DFT results

| Formula | Space group | System | Functional | Remark | Result | experimental value |
|---|---|---|---|---|---|---|
| Al2CS | R3m | (11-20) surface, 5.2 Å film | PBEsol+D3(BJ) | doubtful: the gap is so narrow that the bands may be crossed or inverted | calculated E_gap 0.04 eV | - |
| SnGeSTe | R3m | (11-20) surface plane, 8.2 Å slab | LDA | doubtful: it includes the strain energy of another functional's geometry | surface energy σ 0.37 J m-2 | - |
| Si3Ge2Sn | P3m1 | (11-20) surface plane, 8.1 Å layer with hydrogen surface passivation | HSE06 | - | ionization potential 5.02 eV | - |
| NbZr2C2N | P-3m1 | Mo(Nb) center, 1 out of 4 | r²SCAN+SOC | - | mean density of states in a window of roughly ±0.4 eV centred on E_F 0.237 states/eV per atom | - |
| GaAl2In3P2As4 | C2 | - | r²SCAN | doubtful: it includes the strain energy of another functional's geometry | E_mix (ref. In3Ga3P2As4 and In3Al3P2As4, both P2) 2.379 meV/atom | - |
| tantalum niobium vanadium phosphide (TaNbV2P4) | Cm | - | PBEsol | - | volume 14.3 Å³ per atom | - |
| hafnium molybdenum arsenide (HfMoAs2) | Imm2 | - | PBE | - | mean density of states in a window of roughly ±0.4 eV centred on E_F 0.276 states/eV per atom | - |
| AgCuSn intermetallic | I4/mmm | (001) surface plane, 6.4 Å slab | PET-MAD-S 1.6 (machine-learned potential) | - | surface energy σ 0.49 J m-2 | - |
| rock-salt zirconium nitride | Fm-3m | (001) surface plane, 9.1 Å slab | PBEsol | - | ⟨d_NN⟩ 2.196 Å; slab thickness between the outermost nuclei 6.881 Å; shortest interatomic contact 2.117 Å | - |
| hafnium nitride (HfN) | P63/mmc | (10-10) surface plane, 8.1 Å slab | RPBE | doubtful: it includes the strain energy of another functional's geometry | surface energy σ 2.07 J m-2 | - |
| W4Ge3Si5 | Cm | - | r²SCAN | - | mean density of states in a window of roughly ±0.4 eV centred on E_F 0.138 states/eV per atom | - |
| pyrite-type copper disulfide | - | neutral S(i) center, supercell of 24 atoms | r²SCAN | - | mean density of states in a window of roughly ±0.4 eV centred on E_F 0.414 states/eV per atom | - |
| tantalum vanadium carbide (Ta2VC3) | I4/mmm | - | PBEsol | - | a 3.084 Å; unit cell dimension c 13.11 Å | - |
| GaBNP | P-6m2 | - | PBE+D3(BJ) | - | a 3.199 Å; unit cell dimension c 6.719 Å | - |
| Sc3AlN4 | R-3m | (11-20) surface, 6.2 Å film | HSE06 | - | calculated minimum vertical band gap 2.481 eV | - |
| WVSe2S2 | - | sheet | PW91 | doubtful: it includes the strain energy of another functional's geometry | ΔE_mix vs. isostructural 2D WVS4 and 2D WVSe4 -3.513 meV/atom | - |
| AlB2-type tantalum diboride | - | neutral V(B) center, 24-atom supercell at +0.75% equibiaxial strain parallel to (0001), B-rich growth conditions | r²SCAN | doubtful: it includes the strain energy of another functional's geometry | defect formation energy -0.37 eV | - |
| boron nitride (BN) | P-6m2 | 2D form, 4 monolayers | PBEsol | - | calculated E_gap 4.23 eV | BN (P-6m2): optical gap 5.83 eV (film, 1 layer, UV-vis absorption) |
| Ge2Si5C | I-4 | Mg substituting for Si (next to 4 Si), 1 in 20 | PBE0 | - | calculated HOMO-LUMO gap 0.000 eV | - |
| pyrite FeS2 | Pa-3 | (001) surface, 10.6 Å film | LDA | doubtful | calculated minimum vertical band gap 0.583 eV | - |
| titanium monosulfide (TiS) | P-6m2 | (11-20) surface plane, 8.2 Å slab | r²SCAN+rVV10 | - | calculated E_gap 0.00 eV | - |
| GeSiN2O | Cc | (010) surface plane, 5.7 Å slab | PBE+D3(BJ) | doubtful: it includes the strain energy of another functional's geometry | surface energy σ 1.95 J m-2 | - |
| copper (Cu) | - | (111) surface plane, 4.2 Å slab | PBE+D3 | - | surface energy σ 2.08 J m-2 | Cu (Fm-3m): mean surface energy 1.7 J/m² (solid-vapor) |
| HgCd2Mg2TeSe4 | C2 | (100) surface plane, 9.7 Å slab | optB88-vdW | - | E_vac − E_CBM 4.85 eV | - |